Computed values

According to Boltzmann equation in r2SCAN+rVV10, monoclinic Hg2As3P [Cm, #8] has a proportion of κL due to wave-like phonon tunnelling at 300 K (Boltzmann equation, r2SCAN) of 1.00 % and a mean phonon Γ/ω at 300 K (r2SCAN BTE) of 1.20 %. According to HSE06, rhombohedral AlSnSbTe [R3m, #160] has a calculated bandgap of 0.6 eV. At the HSE06 level, hexagonal barium oxide (BaO) [P6_3/mmc, #194] shows a calculated Eg^dir of 3.51 eV, a theoretical density of 5.16 g cm⁻³ and a formation energy with respect to competing phases of 14 meV/atom. As measured, BaO (NaCl type, Fm-3m) has a smallest direct gap of 3.98 eV (single crystal, 2 K, direct gap at X point). As measured, BaO (rock salt, Fm-3m) has a density of 5.992 g/cm³ (298 K, X-ray density). According to r2SCAN, tetragonal CuAlAs4 [P4_1, #76] has a cell volume per atom of 23 A^3/atom. At the r2SCAN+U level, rhombohedral FeAl(BO3)2 [R32, #155] (remark: without scattering by spins) shows a BTE-calculated LTC along the a axis at 300 K using r2SCAN+U of 16.37 W m⁻¹ K⁻¹, a κ_lat,b (300 K, BTE, r²SCAN+U) of 16.37 W m⁻¹ K⁻¹, a phonon thermal conductivity in the c direction at 300 K from the BTE with r2SCAN+U force constants of 15.69 W m⁻¹ K⁻¹, a phonon thermal conductivity κph in the direction where it is highest, from the Boltzmann equation with r2SCAN+U at 300 K of 16.37 W m⁻¹ K⁻¹ and an average lattice thermal conductivity of the isotopically pure crystal at 300 K (BTE, r2SCAN+U) of 16.32 W m⁻¹ K⁻¹. At the PBEsol level, the (100) surface of Mo6B5 [Amm2] shows a work function Φ of 3.5 eV. According to the Bethe-Salpeter equation for an X-ray absorption spectrum (on r2SCAN's bands), monoclinic SbNOF6 [P2_1, #4] has a σ_abs at the first O K-edge XAS peak (BSE) of 9.64 Mb. According to r2SCAN, the tetragonal Cu2BeSiSe4(102) surface [I-42m, #121] has a valence band maximum below the vacuum level of 5.2 eV. At the Boltzmann transport at a constant relaxation time (r2SCAN's bands fitted to HSE06's, with spin-orbit coupling) level, rhombohedral Cs2NaNi3RhTe6 [R-3m, #166] (temperature: 300, bands: hse06, doping: 19) shows a CRTA Seebeck coefficient α at nh = 10¹⁹ cm⁻³ and T = 300 K of 477 μV/K, a hole inertial (conductivity) effective mass at 300 K for p = 10¹⁹ cm⁻³ of 1.01 m0, a hole Fermi-surface complexity factor (carrier density 10¹⁹ cm⁻³, T = 300 K) of 8.1, a maximum p-type power factor at 300 K (τ = 10 fs) of 30.0 μW/(cm K²), a (S²σ)_max for hole doping along the highest-PF axis (CRTA, τ = 10 fs, T = 300 K) of 40.9 μW/(cm K²) and a best-to-worst-axis S²σ ratio at 300 K, at the hole concentration that maximizes the best-axis S²σ of 4.9. At the AMSET (on r2SCAN's bands) level, cubic thulium(III) oxide (Tm2O3) [Ia-3, #206] (wavelength: 213, thickness: 1200, diameter: 40, bias: 3, gap: HSE06, bands: semilocal, hole mobility: 3.5) (remark: with an input set by hand) shows an electron mobility in the photodiode of 112.2 cm²/Vs. At the r2SCAN+U level, CrF3 [Cmcm] shows a net magnetic moment μ of 0.0 μB/atom. According to r2SCAN+rVV10, trigonal HgAs [P-3m1, #164] has a calculated bandgap of 0.4 eV. At the r2SCAN level, monoclinic La2CoIrB2 [P2_1, #4] shows a shear elastic modulus of 33 GPa and an elastic modulus of 89 GPa. At the phonons alone in r2SCAN, at 300 K level, rhombohedral Ti4Ag9C3 [R-3m, #166] shows a r2SCAN electron mean free path at 300 K of 16.7 nm. According to r2SCAN, for its lowest face, rhombohedral GaAl4 [R-3m, #166] has a surface energy of 0.68 J m⁻² and an electron work function of 4.19 eV. According to r2SCAN+rVV10, Cs4Si4Te3Se7 [Cc] has a r2SCAN phonon thermal conductivity in the a direction at 300 K from Boltzmann transport theory of 0.26 W m⁻¹ K⁻¹, a lattice thermal conductivity along the b axis at 300 K (BTE, r2SCAN) of 0.21 W m⁻¹ K⁻¹, a lattice thermal conductivity κL in the c direction at 300 K from the phonon BTE with the r2SCAN functional of 0.25 W m⁻¹ K⁻¹, a MFP below which phonons contribute 50% of κ_lat at 300 K (r²SCAN, BTE) of 12.8 nm, a Tr(κL)/3 of the isotopically pure material at 300 K (BTE, r2SCAN functional) of 0.23 W m⁻¹ K⁻¹ and a four-phonon contribution to the total scattering rate of heat-carrying phonons at 300 K (BTE, r2SCAN) of 16.9 %. According to r2SCAN+rVV10, tetragonal AlCH [P4/nmm, #129] has a formation energy per atom of -0.1 eV/atom. At the TASK level, CuAu-ordered GaAlN2 [P-4m2] shows a calculated bandgap of 4.1 eV. At the r2SCAN level, tetragonal AlHSe [P4_2/mmc, #131] shows a cell volume per atom of 15 A^3/atom. At the strained cells' stresses (r2SCAN) level, rhombohedral InGaO3 [R-3, #148] (temperature: 300, bands: hse06, carriers: electrons, doping: 19) shows a longitudinal elastic modulus (AMSET input) of 309 GPa. According to HSE06, tetragonal LiLuO2 [I4_1/amd, #141] has a total (electronic + ionic) dielectric constant of 22. According to PBEsol, hexagonal RuZn5 [P-62m, #189] has a cell volume per atom of 14 A^3/atom. At the r2SCAN level, delta′-niobium nitride shows a shear elastic modulus of 212 GPa and an elastic modulus of 525 GPa. Experiment gives NbN (hexagonal epsilon-NbN, P63/mmc) a shear modulus of 200.5 GPa (ceramic, 300 K, ultrasonic interferometry). Experiment gives NbN (hexagonal) a Young's modulus of 480 GPa. According to r2SCANh, α-bismuth(III) oxide [P2_1/c, #14] has a calculated bandgap of 3.5 eV. As measured, it has a band gap of 2.8 eV (approximate).